Computed values

[PET-MAD-S 1.6 (machine-learned potential)] ScInN2 [I41/amd]: Hill shear modulus = 119.2 GPa, VRH Young's modulus = 296.8 GPa, single-crystal elastic constant C11 = 326.2 GPa, single-crystal elastic constant C12 = 124.0 GPa, single-crystal elastic constant C13 = 135.2 GPa, single-crystal elastic constant C33 = 306.7 GPa
[HSEsol] In3PAs2 [P3m1], (11-20) surface, 6.4 Å film: theoretical band-gap energy = 0.96 eV [observed: bulk In3PAs2 (alloy, F-43m): band gap 0.7 eV (0 K, transmission edge and photoluminescence)]
[DFT (PBEsol)] orthorhombic titanium palladium aluminum arsenide (TiPdAlAs) [Pmn21]: electronic density of states near the Fermi level (within about 0.4 eV) = 0.741 states/eV per atom
[r²SCAN+D3(BJ)] monoclinic TiZnAs2S8 [C2]: formation energy = -0.53 eV atom⁻¹
[DFT (r2SCAN)] Sc4Al3N7 [R-3m], Zn substituting for Al (site 2 of 2), 16.7% Zn (remark: doubtful: the moment doesn't fit the electron count, so bands are partly filled on this k-mesh): total spin magnetic moment of the cell = 0.888 μ_B, max. atomic spin moment ms = 0.346 μ_B
[DFT (PBE)] orthorhombic MoW2Ge2Si4 [Imm2], As_Si defect (next to 4 Ge, 1 Mo, 1 Si and 4 W), 1 in 12: electronic density of states near the Fermi level (within about 0.4 eV) = 0.212 states/eV per atom
[DFT (PBEsol)] hcp Cu, under +2% of biaxial strain in the (0001) plane: a-axis lattice constant = 2.564 Å, c-axis lattice parameter = 4.079 Å
[DFT-LDA] rhombohedral BVCGe [R3m], sheet, 3 layers (remark: doubtful): vacuum work function = 6.51 eV
[HSEsol] hexagonal BiNa3 [P63/mmc], (0001) facet, 4.8 Å film: electron affinity = 2.44 eV
[DFT (PBEsol)] MnVO4 [Cmmm]: total magnetic moment per atom = 0.53 Bohr magnetons per atom
[DFT (r2SCAN)] tetragonal intermetallic NbW4 [I4/mmm], (1 1 0) facet, 4.5 Å film: electronic density of states near the Fermi level (within about 0.2 eV) = 1.059 states/eV per atom
[PBE+D3(BJ)] orthorhombic gallium aluminum arsenide (Ga3AlAs4) [Amm2]: theoretical widest gap in the density of states around EF = 0.392 eV, theoretical HOMO-LUMO gap = 0.392 eV [observed: Ga0.75Al0.25As (alloy, F-43m): band gap 1.81 eV (film, 300 K, direct, reflectivity)]